Simulation summary

compound; symmetry; case; measured; method; remark; result
ordered SnTe0.5Se0.5; P4/mmm, tetragonal; -; -; r²SCAN; -; average volume per atom 29.8 Å³/atom
ordered In0.25Ga0.25Al0.5N; Cm, monoclinic; (010) facet, 8.1 Å film; -; r²SCAN; -; ionization potential 5.63 eV
InGaSb2; P3m1; (11-20) surface, 6.8 Å film; -; GGA-PBE; -; conduction band minimum below the vacuum level 4.33 eV
ordered PbHf0.5Ti0.5O3; Amm2, orthorhombic; Nb substitutional on Hf (Nb_Hf), 1 in 4; -; r²SCAN; doubtful; "total magnetization of the cell 1 μB; largest on-site spin moment 0.280 μB"
hexagonal B2V; -; (11-20) facet, 9.0 Å film; -; GGA-PBE; -; density of states within about 0.2 eV of the Fermi energy 0.444 states/eV per atom
ordered Ta0.5Nb0.5N; Pmc2_1, orthorhombic; (010) facet, 11.5 Å film; -; PET-OMAD-S (machine-learned potential); -; specific surface energy 1.14 J m-2
LiAgCl2; R-3m; (11-20) surface, 5.6 Å film; -; GGA-PBEsol; -; ionization potential 5.33 eV
petříčekite (CuSe2); -; -; formation enthalpy = -43.1 kJ/mol, or -0.149 eV per atom (at 298 K, by calorimetry); PBE+D3(BJ); doubtful: it includes the strain energy of another functional's geometry; formation energy from the elements -0.09 eV per atom
NaCo5O3F5; Cm; neutral H interstitial, 28-atom cell; -; r²SCAN; not the ground state; "total magnetization of the cell 29 μB; largest on-site spin moment 2.511 μB"
CaLiP; P31m, trigonal; Mg substitutional on Li (Mg_Li), 1 in 9; -; SevenNet-l3i5 (machine-learned potential); -; energy of substitution 0.22 eV
TiNbSi4; Pmma; -; -; GGA-PBEsol; -; formation energy from the elements -0.59 eV per atom
ordered Hf0.25Zr0.75O2; Amm2, orthorhombic; -; -; PBE0@PBE; -; "calculated max. energy gap near EF 6.884 eV; calculated energy gap between occupied and unoccupied states 6.884 eV"